Computed values

HSE06+D3(BJ)-ATM run on (100)-oriented Ruddlesden–Popper TiLaLiO4 surface, 7.5 Å slab finished: computed energy band gap = 4.52 eV
GGA-PBEsol run on ZrHfSi2O8 (I-4m2), point defect V_Zr^{×}, 48-atom simulation cell finished: average nearest-neighbor outward relaxation at the defect site = 0.140 angstrom, largest host-atom relaxation distance = 0.255 angstrom
PBE+D2 run on AlGa2In3N6 (P3m1), point defect Cd_In (site 3 of 3), site fraction 1/9 (remark: doubtful: it includes the strain energy of another functional's geometry) finished: substitution energy E_sub = 2.04 eV
GGA-PBE run on TiB (Pnma), (001) surface, 9.0 Å film finished: workfunction = 3.67 eV
HSE06@PBE run on 2H ε-GaSe, 2D sheet, 3-layer finished: computed energy band gap = 1.95 eV; vs measured: GaSe (P-6m2): optical gap = 2.4 eV (film, 2 layers, photoluminescence)
GGA-PBEsol run on chalcopyrite AlAgSe2 finished: mean atomic volume = 24.1 A^3/atom; vs measured: volume = 23.83 Å³/atom (diffraction)
GGA-PBEsol run on Al3InN4 (P3m1), point defect C_N (site 3 of 8), 4.17% C doping (remark: doubtful) finished: net spin magnetisation per cell = 0.181 μB, maximum local spin moment = 0.049 μB
r2SCAN meta-GGA run on Ba3GeO5 (I4/mcm), neutral O vacancy (next to 1 Ge), 36-atom cell, from the pure elements (remark: doubtful: it includes the strain energy of another functional's geometry) finished: formation energy = 4.11 eV
HSEsol run on pyrochlore Sn2Bi2O7 (Fd-3m) finished: computed energy band gap = 3.72 eV; vs measured: Sn2Bi2O7 (phase not stated): optical gap = 2.75 eV (Tauc plot, hydrothermal powder, UV-vis diffuse reflectance)
vdW-DF2 run on FeI2 (P-3m1) finished: mean density of states in a window of roughly ±0.4 eV centred on EF = 0.890 states/eV per atom, maximum local spin moment = 3.439 μB; vs measured: ordered moment = 3.7 μB (CdI2 type, for Fe)
DFT-LDA run on alpha-Zr (P63/mmc), (0001) surface, 7.7 Å film finished: mean density of states in a window of roughly ±0.2 eV centred on EF = 1.649 states/eV per atom
HSE06 hybrid DFT run on (100)-oriented Sc2O3 surface (C2/m), 11.3 Å slab finished: VBM depth below vacuum = 7.50 eV
SevenNet-l3i5 (machine-learned potential) run on BaZnOS (Cmcm), (100) surface, 7.8 Å film finished: surface energy γ = 0.53 J m⁻²
PET-OMat-S (machine-learned potential) run on Ga3InS6 (R3) finished: bulk modulus B = 76 GPa
PET-MAD-S 1.6 (machine-learned potential) run on Ta3CN2 (Amm2) finished: mean atomic volume = 11.7 A^3/atom
DFT-LDA run on Ta4CP3 (Pm-3m) (remark: doubtful: the cell and its end members may not have kept one structure) finished: TaC–TaP mixing energy (Fm-3m endmembers as reference) = 248.0 meV/atom
DFT-LDA run on (010)-oriented Mo2TiS4 surface (C2/m), 6.3 Å slab finished: workfunction = 4.98 eV
GGA-PBE run on (100)-oriented MoGeSi surface (Cmmm), 7.0 Å slab finished: mean density of states in a window of roughly ±0.2 eV centred on EF = 0.743 states/eV per atom
DFT-LDA run on Sn2Ge3Si3 (Cm) finished: bulk modulus B = 68 GPa
WC run on Cu3Ag3Au2 (P4mm), point defect Cd_Au (next to 4 Ag and 8 Cu), site fraction 1/8 (remark: doubtful: it includes the strain energy of another functional's geometry) finished: substitution energy E_sub = 0.11 eV
PET-OMat-S (machine-learned potential) run on (001)-oriented γ-CuTi surface (P4/nmm), 11.7 Å slab finished: surface energy γ = 2.38 J m⁻²
PBEsol+U run on WZn3N4 (Pmn2_1) finished: me* = 0.87 mₑ
GGA-PBEsol run on (001)-oriented TiSiGe surface (P2/c), 12.0 Å slab finished: surface energy γ = 1.91 J m⁻²
GGA-PBEsol run on (100)-oriented Hf2SrBaO6 surface (I-42m), 8.7 Å slab finished: electron affinity = 2.32 eV
AM05 run on SiGe (Cm), point defect As_Ge (site 5 of 5), site fraction 1/15 (remark: doubtful: it includes the strain energy of another functional's geometry) finished: substitution energy E_sub = 0.59 eV
PET-OMat-S (machine-learned potential) run on (100)-oriented NiPtGeSi surface (Pmn2_1), 7.1 Å slab finished: surface energy γ = 1.32 J m⁻²
GGA-PBEsol run on (0001)-oriented quartz-type GeO2 surface, 7.6 Å slab finished: surface energy γ = 0.84 J m⁻²
PBE0@PBE run on (010)-oriented GaIn2PAs2 surface (Cm), 6.2 Å slab finished: electron affinity = 4.07 eV
GGA-PBEsol run on InGa2PSb2 (Imm2), (010) surface, 8.6 Å film (remark: doubtful: the gap is so narrow that the bands may be crossed or inverted) finished: computed min. direct gap = 0.092 eV
HSEsol run on V3TiO8 (Cmmm), point defect N_O (site 3 of 3), site fraction 1/16 finished: net spin magnetisation per cell = 5 μB, maximum local spin moment = 1.104 μB
DFT-LDA run on (11-20)-oriented hcp Re surface, 8.3 Å slab (remark: doubtful: it includes the strain energy of another functional's geometry) finished: surface energy γ = 3.60 J m⁻²
EAM (force field) run on AuMg3 (P6_3/mmc) finished: mean atomic volume = 22.7 A^3/atom; vs measured: volume = 19.72 Å³/atom (diffraction)